Calculated properties

| Formula | Space group | System | experiment | Method | Remark | Result |
|---|---|---|---|---|---|---|
| PbSi3C3Sn | P3m1 | +0.8% biaxial strain in the (0001) plane | - | rev-vdW-DF2 | doubtful: the k-mesh, or the interpolation on it, may be too coarse | electronic DOS in a window of about ±0.2 eV centered on the Fermi energy 0.239 states/eV per atom |
| PbZnSSe | Pmm2 | on the lattice of PbCdSSe | - | DFT-PBEsol | - | average nearest-neighbor distance 2.600 angstrom; avg. NN distance at the Zn site (4 neighbors) 2.602 angstrom |
| willemite-II trisilicon tetranitride | - | -4.5% biaxial strain in the (110) plane | unstrained Si3N4 (P63/m): volume 10.40 Å³/atom (295 K, diffraction) | GFN1-xTB (tight binding) | - | volume per atom 9.8 Å³/atom |
| HfMoCo2Si2 | Pmc2_1 | -1.5% biaxial strain in the (001) plane | - | DFT-PBE | - | longest Si–X distance (X = first-shell neighbor) 2.692 angstrom; lattice strain perpendicular to the (001) planes 1.268 % |
| rubidium tribromoplumbate | Pm-3m | at 2 GPa | - | DFT (LDA) | - | volume per atom 35.5 Å³/atom |
| Pb3P2As4Cl4 | P3m1 | - | - | rev-vdW-DF2 | - | E_form -0.16 eV atom⁻¹ |
| InPb4Te5 | I4/mmm | -2% uniaxial strain along [100] | - | DFT-PBEsol | - | volume per atom 32.5 Å³/atom |
| HfVSe4 | P4/mmm | - | - | DFT-PBE | - | net magnetization 0.33 μB/atom |